{"compound": "Ge3Sn3N8", "space_group": "R-3m", "method": "PBEsol", "lattice constant a [Å]": 6.121, "lattice constant c [Å]": 14.97, "density [g/cm³]": 7.037, "mean distance to the nearest neighbour [Å]": 1.976}
{"compound": "Cr4 Fe1 Mg1 O8", "space_group": "Imm2", "system": "uniaxial strain ε = +1.5% along [100]", "method": "PBE", "lattice constant a [Å]": 6.060, "lattice constant b [Å]": 5.980, "lattice constant c [Å]": 8.190, "density [g/cm³]": 4.656, "mean distance to the nearest neighbour [Å]": 1.989, "shortest distance from Fe to its first shell of neighbours [Å]": 1.975}
{"compound": "Mo1 Nb1 Se6 Sn1", "space_group": "P3m1", "system": "at a pressure of 2 GPa", "method": "rev-vdW-DF2", "lattice constant a [Å]": 3.543, "lattice constant c [Å]": 17.88, "density [g/cm³]": 6.676, "mean distance to the nearest neighbour [Å]": 2.620, "shortest distance from Sn to its first shell of neighbours [Å]": 2.659, "longest distance from Sn to its first shell of neighbours [Å]": 2.664}
{"compound": "Au2 Ge2 Te5", "space_group": "P-3m1", "system": "P-3m1-ordered, unlike-pair fraction 29%", "method": "PBEsol", "lattice constant a [Å]": 4.145, "lattice constant c [Å]": 14.98, "density [g/cm³]": 8.769, "mean distance to the nearest neighbour [Å]": 2.865}
{"compound": "Al2PAs", "space_group": "P3m1", "system": "+0.75% biaxial strain in the (0001) plane", "method": "r²SCAN", "lattice constant a [Å]": 3.973, "lattice constant c [Å]": 19.25, "density [g/cm³]": 3.026, "mean distance to the nearest neighbour [Å]": 2.404, "shortest distance from Al to its first shell of neighbours [Å]": 2.374, "longest distance from Al to its first shell of neighbours [Å]": 2.457}
{"compound": "In", "space_group": "Cmme", "system": "at 1 GPa", "experiment": "In (face-centred tetragonal, I4/mmm) at ambient pressure: density 7.3 g/cm³ (293.2 K)", "method": "PBE", "lattice constant a [Å]": 6.592, "lattice constant b [Å]": 9.890, "lattice constant c [Å]": 3.281, "density [g/cm³]": 7.131, "mean distance to the nearest neighbour [Å]": 3.281}
{"compound": "Ag2 Nb1", "space_group": "I4/mmm", "system": "at a pressure of 9 GPa", "method": "PBEsol", "lattice constant a [Å]": 2.755, "lattice constant c [Å]": 12.57, "density [g/cm³]": 10.74, "mean distance to the nearest neighbour [Å]": 2.755}
{"compound": "Cs2Zn3ZrF12", "space_group": "R-3m", "system": "+3.6% biaxial strain in the (0001) plane", "method": "r²SCAN", "lattice constant a [Å]": 7.663, "density [g/cm³]": 4.071, "mean distance to the nearest neighbour [Å]": 2.152, "shortest distance from Zn to its first shell of neighbours [Å]": 2.025}
{"compound": "Ba2 O6 Sn1 Ta1", "space_group": "P4/mmm", "system": "+4.5% (001) biaxial strain", "method": "PBEsol", "lattice constant a [Å]": 4.288, "lattice constant c [Å]": 16.29, "density [g/cm³]": 7.433, "mean distance to the nearest neighbour [Å]": 2.233, "shortest distance from O to its first shell of neighbours [Å]": 1.922, "longest distance from O to its first shell of neighbours [Å]": 2.159}
{"compound": "RbBiO2", "space_group": "C2/c", "experiment": "a = 8.062, b = 8.389, c = 5.981 Å (single crystal, single-crystal diffraction, on the paper's own axes)", "method": "PBE", "lattice constant a [Å]": 8.208, "lattice constant b [Å]": 8.871, "lattice constant c [Å]": 6.094, "density [g/cm³]": 5.914, "mean distance to the nearest neighbour [Å]": 2.297, "β of the conventional cell [°]": 124.3}
{"compound": "Ge1 S1 Sb2 Te3", "system": "sheet", "method": "r²SCAN", "lattice constant a [Å]": 4.150, "mean distance to the nearest neighbour [Å]": 2.876, "height between the outermost atoms [Å]": 10.90, "shortest distance from S to its first shell of neighbours [Å]": 2.700, "longest distance from S to its first shell of neighbours [Å]": 2.700}
{"compound": "MnFePtCo5", "space_group": "Pmmm", "system": "-3.6% uniaxial strain along [001]", "method": "PBEsol", "lattice constant a [Å]": 3.580, "lattice constant b [Å]": 5.065, "lattice constant c [Å]": 4.884, "density [g/cm³]": 11.26, "mean distance to the nearest neighbour [Å]": 2.409, "shortest distance from Co to its first shell of neighbours [Å]": 2.377}
{"compound": "delafossite CuInO2", "system": "-1% (0001) biaxial strain", "experiment": "unstrained CuInO2 (delafossite, R-3m): a = 3.292, c = 17.388 Å", "method": "PBE", "lattice constant a [Å]": 3.314, "lattice constant c [Å]": 17.58, "density [g/cm³]": 6.265, "mean distance to the nearest neighbour [Å]": 1.937, "shortest distance from In to its first shell of neighbours [Å]": 2.197, "longest distance from In to its first shell of neighbours [Å]": 2.197}
{"compound": "Ag1 Cu1 Ni1 Sn1", "space_group": "Pmm2", "method": "PBEsol", "lattice constant a [Å]": 4.045, "lattice constant b [Å]": 4.087, "lattice constant c [Å]": 7.159, "density [g/cm³]": 9.788, "mean distance to the nearest neighbour [Å]": 2.625}
{"compound": "Fe7 Ge6 Tm4", "space_group": "Im-3m", "method": "PBE", "lattice constant a [Å]": 8.143}
{"compound": "Bi1 Cu1 O1 Te1", "space_group": "P4/nmm", "system": "-1% (001) biaxial strain", "experiment": "unstrained Bi1 Cu1 O1 Te1 (P4/nmm): a = 4.041, c = 9.524 Å", "method": "PBE", "lattice constant a [Å]": 4.020, "lattice constant c [Å]": 9.838, "density [g/cm³]": 8.692, "mean distance to the nearest neighbour [Å]": 2.517, "shortest distance from Bi to its first shell of neighbours [Å]": 2.366, "longest distance from Bi to its first shell of neighbours [Å]": 2.366}